Calculations on rhombohedral MgAs<sub>2</sub>TiS<sub>6</sub> (space group R3) with PET-OMat-S (machine-learned potential) yield a mean atomic volume of 22.3 A^3/atom. Calculations on tetragonal AlGe<sub>2</sub>TaO<sub>6</sub> (space group P4/mmm) (at 10 GPa) with DFT (PBEsol) yield a mean atomic volume of 10.9 A^3/atom. Calculations on CrIr3Si4 (space group R3) with PET-OMat-S (machine-learned potential) yield a mean atomic volume of 13.6 A^3/atom. Calculations on orthorhombic Ag<sub>4</sub>In<sub>2</sub>SnSb (space group Pmm2) (at 4.5 GPa) with PBE+D3 yield a mean atomic volume of 20.7 A^3/atom. When unstrained CoSi2 (Fm-3m) is measured, the volume is 12.87 Å³/atom (diffraction). Calculations on CaF2-type CoSi<sub>2</sub> (+1.6% biaxial strain in the (110) plane) with DFT (PBEsol) yield a mean atomic volume of 12.8 A^3/atom. With DFT (PBE), we obtain for TaNb2C3 (space group C2/m) (Immm order) a mean atomic volume of 11.3 A^3/atom. As measured, SnO2 (P42/mnm) has a volume of 11.92 Å³/atom (diffraction). With DFT (PBEsol), we obtain for tetragonal SnO<sub>2</sub> (space group I4/mmm) a mean atomic volume of 29.4 A^3/atom. Calculations on trigonal Ca<sub>2</sub>TiNbSe<sub>6</sub> (space group P-3m1) with DFT (LDA) yield a mean atomic volume of 22.8 A^3/atom. Calculations on tetragonal ordered Mo<sub>0.5</sub>W<sub>0.5</sub>O<sub>3</sub> (space group P4mm) with PET-OMat-S (machine-learned potential) yield a mean atomic volume of 14.3 A^3/atom. With vdW-DF-cx, we obtain for monoclinic Hf<sub>5</sub>TaN<sub>6</sub> (space group P2/m) a mean atomic volume of 11.4 A^3/atom. Experiment gives HfB2 (P6/mmm) a volume of 9.90 Å³/atom (diffraction). With DFT (PBEsol), we obtain for hexagonal HfB<sub>2</sub> a mean atomic volume of 9.7 A^3/atom. With SevenNet-l3i5 (machine-learned potential), we obtain for monoclinic SrC<sub>2</sub>N<sub>2</sub>O<sub>2</sub> (space group C2/c) a mean atomic volume of 15.4 A^3/atom.